Bi₂GeSb₂Te₇ (space group P3m1, no. 156), -1.6% biaxial strain in the (0001) plane by rev-vdW-DF2 => volume 32.0 Å³ per atom
Sr2Hg4CdIn (space group R-3m), +1.6% uniaxial strain along [1-100] by GGA-PBEsol => volume 25.4 Å³ per atom
barium scandium bismuth oxide (Ba₂ScBiO₆) (space group P4/mmm, no. 123) by MACE-MPA-0 (machine-learned potential) => volume 15.5 Å³ per atom
CsCl-type AgZn by MACE-MPA-0 (machine-learned potential) => volume 16.1 Å³ per atom [observed: volume = 15.72 Å³/atom (diffraction)]
Hf3TiN4 (space group I4/mmm), -1.2% biaxial strain in the (001) plane by PET-MAD-S 1.6 (machine-learned potential) => volume 11.0 Å³ per atom
iridium nickel silicide (Ir₃NiSi₈) (space group Pmmm, no. 47) by GGA-PBE => volume 15.0 Å³ per atom
Al₂As₅B₃ (space group R3m, no. 160) by GGA-PBEsol => volume 17.2 Å³ per atom
strontium niobium titanium oxide (Sr₂NbTiO₆) (space group P4/mmm, no. 123), +1% uniaxial strain along [001] by PET-OMAD-S (machine-learned potential) => volume 12.5 Å³ per atom
platinum disulphide (space group P3̄m1, no. 164) by r2SCAN+D3(BJ)-ATM (remark: doubtful: it relaxed to a cell whose proportions differ from the given one's by over 8%) => volume 19.0 Å³ per atom [observed: volume = 18.26 Å³/atom (diffraction)]
lanthanum orthotantalate (space group P4̄m2, no. 115), at 4 GPa by GGA-PBE => volume 12.5 Å³ per atom [observed: LaTaO4 (Cmc21) at ambient pressure: volume = 13.63 Å³/atom (diffraction)]
PbTiTa2Se8 (space group Cm), +2.4% biaxial strain in the (001) plane by GGA-PBEsol => volume 27.3 Å³ per atom
cobalt platinum nickel silicide (CoPtNi₂Si₄) (space group Pm, no. 6), +1.6% uniaxial strain along [100] by GFN1-xTB (tight binding) (remark: doubtful: it relaxed to a cell whose proportions differ from the given one's by over 8%) => volume 14.0 Å³ per atom
tantalum niobium nitride (TaNb₅N₆) (space group C2/m, no. 12), +1% biaxial strain in the (001) plane by PET-MAD-S 1.6 (machine-learned potential) => volume 10.9 Å³ per atom
Cu3S2Se (space group P-6m2) by GGA-PBE => volume 18.5 Å³ per atom
zirconium silver germanide (ZrAgGe) (space group I4/mmm, no. 139), +1% uniaxial strain along [110] by PET-MAD-S 1.6 (machine-learned potential) => volume 18.5 Å³ per atom
ε-dititanium nitride, -2.4% biaxial strain in the (001) plane by DFT-LDA => volume 11.4 Å³ per atom [observed: unstrained Ti2N (P42/mnm): volume = 12.37 Å³/atom (diffraction)]
ordered Mg₀.₂Zn₀.₈O (space group P3m1, no. 156), P3m1 order with 10% unlike pairs by GGA-PBEsol => volume 11.9 Å³ per atom
lead iron tin oxide (PbFe₂SnO₆) (space group R3, no. 146) by PET-OMat-S (machine-learned potential) => volume 12.6 Å³ per atom
RbCl (space group Pm-3m), +2.4% uniaxial strain along [110] by RPBE => volume 35.2 Å³ per atom [observed: unstrained RbCl (Fm-3m): volume = 35.63 Å³/atom (diffraction)]
lime (CaO), at 3 GPa by rigid-ion Morse (force field) => volume 13.3 Å³ per atom [observed: CaO (Fm-3m) at ambient pressure: volume = 13.91 Å³/atom (diffraction)]
Ge₂PbTe₃ (space group Immm, no. 71) by GGA-PBEsol => volume 28.3 Å³ per atom
indium gallium oxide (InGaO₃) (space group R3c, no. 161), +1.6% biaxial strain in the (0001) plane by r²SCAN => volume 11.2 Å³ per atom [observed: unstrained InGaO3 (P63/mmc): volume = 11.42 Å³/atom (diffraction)]
SnGe7 (space group Cm), at 1 GPa by PET-MAD-S 1.6 (machine-learned potential) => volume 24.1 Å³ per atom
β-quartz silicon(IV) oxide, +2% biaxial strain in the (11-20) plane by non-SCC DFTB (tight binding) => volume 13.3 Å³ per atom [observed: unstrained SiO2 (P6222): volume = 13.23 Å³/atom (diffraction)]